DFT results

- In3Se2S [Cm]: PET-OMAD-S+D3(BJ) (machine-learned potential) bulk modulus B 34 GPa
- Pb2SnO3 [P2_1/m], two-dimensional crystal, 1-layer-thick film: rev-vdW-DF2 E_vac − E_VBM 4.67 eV
- Hf2PS2Cl [Pm], two-dimensional crystal, 2-layer stack: rev-vdW-DF2 (remark: doubtful) electron affinity χ 5.38 eV
- MnP-type platinum monogermanide [Pnma]: PBE D(E) averaged from about 0.2 eV below to about 0.2 eV above EF 0.257 states/eV per atom
- zincblende cadmium selenide [F-43m], In incorporated on the Cd sublattice (In_Cd), 1 in every 16 substituted: PBE (remark: doubtful: it includes the strain energy of another functional's geometry) substitution energy 0.63 eV
- Ga3PAsSb [P3m1], Sn incorporated on the Sb sublattice (Sn_Sb), 1 in every 4 substituted: HSEsol (remark: doubtful) total spin magnetic moment of the cell 0.000 μ_B, largest single-site spin moment (m_max) 0.000 μ_B
- ordered Ge0.25Si0.75O2 [Cmmm], neutral Si vacancy (V_Si) (site 2 of 2), 24 atoms per supercell: LDA (remark: doubtful: the moment doesn't fit the electron count, so bands are partly filled on this k-mesh) total spin magnetic moment of the cell 2.533 μ_B, largest single-site spin moment (m_max) 0.362 μ_B
- ordered CdTe0.125Se0.75S0.125 [F-43m]: PET-OMat-S+D3(BJ) (machine-learned potential) polycrystalline transverse sound velocity 1.590 km s⁻¹, elastic-constant Debye temperature TD 173.8 K
- Hf2ZrC3 [P-3m1], Cl substituting for C (next to 3 Hf and 3 Zr), 1 in 12: PBE (remark: doubtful: it includes the strain energy of another functional's geometry) substitution energy 0.67 eV
- Rh3Pb2Se2 [R-3m]: r2SCAN a-axis lattice constant 5.774 Å, c-axis length 14.62 Å; vs lab value: a = 5.721 Å (293 K, X-ray diffraction)
- ordered AlP0.5As0.5 [Pm], Bi incorporated on the As sublattice (Bi_As) (site 2 of 3), 1 in every 12 substituted: r2SCAN calculated largest gap near EF 1.403 eV, calculated energy separation between the highest filled and lowest empty states 1.403 eV
- CoCrSi2 [P2_1], (001) surface, d_slab = 9.0 Å: r2SCAN D(E) averaged from about 0.2 eV below to about 0.2 eV above EF 0.448 states/eV per atom, degree of spin polarisation around EF -5.15 %, largest single-site spin moment (m_max) 2.950 μ_B
- MoSnSi [P3_212], (0001) surface, d_slab = 4.7 Å: HSE03 workfunction 4.31 eV
- MgCu5S6 [Cm]: PBE a-axis lattice constant 14.05 Å, cell parameter along the b axis 3.725 Å, c-axis length 8.959 Å, β (conventional cell) 108.0 deg
- scandium aluminate (ScAlO3) [R3c], Mg incorporated on the Sc sublattice (Mg_Sc), 1 in every 8 substituted: PBEsol largest single-site spin moment (m_max) 0.053 μ_B
- 9R-zinc sulphide, (11-20) surface, d_slab = 5.7 Å: PBEsol E_vac − E_VBM 6.15 eV; vs lab value: ZnS (phase not stated): ionisation energy 7.6 eV
- VTaS4 [Cmmm]: MACE-MPA-0 (machine-learned potential) volume 19.0 Å³ per atom
- iron (Fe), (111)-oriented film, ~12 Å thick: PBE workfunction 4.03 eV
- Pb2SnSe2Te [Imm2], (100) surface, 8.7 Å film: PBE electron affinity χ 3.81 eV
- Sc5InN6 [P-3m1], neutral Sc vacancy (V_Sc) (site 3 of 3), 48 atoms per supercell: PBEsol (remark: doubtful: the moment doesn't fit the electron count, so bands are partly filled on this k-mesh) total spin magnetic moment of the cell 0.876 μ_B, largest single-site spin moment (m_max) 0.082 μ_B
- GaSbSe2Te [R3m], two-dimensional crystal, 1-layer-thick film: PBE+D3(BJ) (remark: doubtful) E_vac − E_VBM 5.26 eV
- ZrGeSi4N8 [Pm]: PET-MAD-S 1.6+D3(BJ) (machine-learned potential) highest Γ-point phonon frequency of the simulation cell 1108 cm-1
- Ga4AlP5 [R3m], (11-20) surface, 7.6 Å film: LDA electron affinity χ 4.50 eV
- TaTi3Si4 [Pmmm], neutral N interstitial defect (N_i), 32 atoms per supercell: revTPSS D(E) averaged from about 0.4 eV below to about 0.4 eV above EF 0.564 states/eV per atom
- Ta2Nb2CN3 [P3m1], neutral Ta vacancy (V_Ta) (next to 3 C and 3 N), 32 atoms per supercell: PBE D(E) averaged from about 0.4 eV below to about 0.4 eV above EF 0.289 states/eV per atom
- tungsten dioxide (WO2) [R3m]: PBE+D3(BJ) formation enthalpy -1.90 eV/atom; vs lab value: WO2 (P21/c): formation enthalpy -589.5 kJ/mol, or -2.037 eV/atom (298.15 K)
- M-type LuTaO4 [C2/c], (010) surface, 16.3 Å film: PBE mean nearest-neighbour distance 1.950 Å, distance between the top and bottom atomic planes of the slab 15.58 Å, smallest interatomic separation 1.870 Å
- Al2NP [P3m1], Si incorporated on the P sublattice (Si_P), 1 in every 9 substituted: MACE-MPA-0 (machine-learned potential) substitution energy 2.34 eV
- CaH4CdO4, neutral H vacancy (site 2 of 2) in a sheet, 20-atom cell: PBE (remark: doubtful) electron affinity χ 3.99 eV
- ordered Si0.5Ge0.5 [Amm2]: PBE volume 22.0 Å³ per atom
- ordered Hf0.25Zr0.75 [P6_3/mmc], (0001) surface, d_slab = 7.6 Å: PBEsol workfunction 4.37 eV
- germanium diselenide (GeSe2) [I-42d]: PBE formation enthalpy -0.26 eV/atom; vs lab value: GeSe2 (P21/c): formation enthalpy -0.353 eV per atom (by combustion calorimetry in fluorine)